Simulation summary

| Compound | Space group | Method | Result | experiment |
|---|---|---|---|---|
| ScOCl | Pmmn | r2SCAN, of the electrons alone, at long wavelengths | optical birefringence 0.182; refraction index 1.862 | - |
| Tl2TeO3 (thallium(I) tellurite) | P3 | r2SCAN meta-GGA | atomic volume 22 Å^3/atom | Tl2TeO3 (Pban): volume = 20.07 Å³/atom (diffraction) |
| BiBrCl2 | Immm | r2SCAN+D4 | effective hole mass m_h* along the direction of smallest mass 0.13 m₀; largest principal effective mass of holes 6.53 m₀; vertical energy spacing from the valence band edge to the next band below 0.68 eV; hole effective mass averaged in the layer plane 0.25 m₀ | - |
| Cs2O5Zr2 | C2/m | r2SCAN+rVV10 | crystal density 4.80 g cm⁻³; E_compound − E_competing phases 54 meV atom⁻¹; atomisation energy per atom 6.12 eV per atom | - |